Computed values

## NaGaOS (P3m1, No. 156)
PW91 results
mean density of states in a window of roughly ±0.2 eV centred on E$_{F}$: 0.308 states/eV per atom

## orthorhombic ReMo2WS8 (Pmm2), under uniaxial strain of -1.2% in the [010] direction
rev-vdW-DF2 results
mean density of states in a window of roughly ±0.4 eV centred on E$_{F}$: 0.241 states/eV per atom
E$_{strained}$ − E$_{unstrained}$: 0.605 meV/atom
σ (uniaxial, tension positive): -0.696 GPa

## fcc metallic silver
DFT-PBE results
mean Fermi velocity ⟨v$_{F}$⟩: 14.57 10⁵ m/s

## GaAlNAs (Cm, No. 8), ordered Cm structure with 50% unlike-atom pairs
DFT-PBE results
mean density of states in a window of roughly ±0.4 eV centred on E$_{F}$: 0.057 states/eV per atom

## HfTi$_{5}$N$_{6}$ (C2/m, No. 12), biaxial ε$_{∥}$ = +0.8%, (010) plane
GFN1-xTB (tight binding) results
E$_{strained}$ − E$_{unstrained}$: 1.647 meV/atom
mean in-plane normal stress in the tension-positive convention: 3.131 GPa

## ZrTa2Mo (P2/m), at 10 GPa
DFT-PBE results
calculated energy band gap: 0.00 eV

## MnZnTe$_{2}$ (P$\bar{4}$m2, No. 115), biaxially strained by +1.5% in the (001) plane, cell otherwise fixed
DFT-PBEsol results
net spin moment: 0.00 μB per atom

## HfTiS$_{2}$Se$_{2}$, ultrathin sheet
DFT-r2SCAN results
ionization potential: 5.89 eV

## CuAlSSe (R3m, No. 160)
revPBE+D3(BJ) results
frequency of the lowest Γ-point optical mode (negative values denote imaginary frequencies): 48.48 cm^-1

## GdAuSb$_{2}$ (P4/nmm, No. 129)
MACE-MPA-0 (machine-learned potential) results
remark: without LO-TO splitting
ω$_{max}$(Γ): 128 cm^-1

## lithium boronitride (Li$_{3}$BN$_{2}$) (I4$_{1}$/amd, No. 141)
DFT (LDA) results
remark: doubtful: it includes the strain energy of another functional's geometry
formation energy: -1.05 eV atom⁻¹
experiment: Li3BN2 (phase not stated): formation enthalpy -534.5 kJ/mol (298 K, oxide melt solution calorimetry)

## tetragonal RuHfSr2O6 (P4/mcc), under biaxial strain of -1.2% in the (001) plane
DFT-PBE results
out-of-plane strain normal to (001): 0.710 %

## iron digermanide (FeGe$_{2}$) (Fmmm, No. 69), biaxial ε$_{∥}$ = +1%, (110) plane
RPBE results
remark: doubtful: the run may have ended in a false, metastable or unconverged electronic or spin state
mean density of states in a window of roughly ±0.4 eV centred on E$_{F}$: 0.436 states/eV per atom
maximum atom-resolved spin moment: 1.413 μB
experiment: unstrained FeGe2 (tetragonal Al2Cu type, I4/mcm): ordered moment 1.2 μB (for Fe)

## zinc blende ZnO, biaxial ε$_{∥}$ = -4.5%, (110) plane
SCAN results
E$_{strained}$ − E$_{unstrained}$: 31.73 meV/atom
mean in-plane normal stress in the tension-positive convention: -8.771 GPa

## dirhodium trioxide (Rh$_{2}$O$_{3}$) (R$\bar{3}$c, No. 167), biaxially strained by +3% in the (0001) plane, cell otherwise fixed
r²SCAN+D3(BJ) results
remark: without LO-TO splitting
ω$_{max}$(Γ): 569 cm^-1

## potassium metaniobate (KNbO$_{3}$) (Pm$\bar{3}$m, No. 221)
LAK results
formation energy: -2.76 eV atom⁻¹
experiment: KNbO3 (orthorhombic perovskite, Amm2): formation enthalpy -1336 kJ/mol (powder, 298 K, oxide melt solution calorimetry with thermochemical cycle)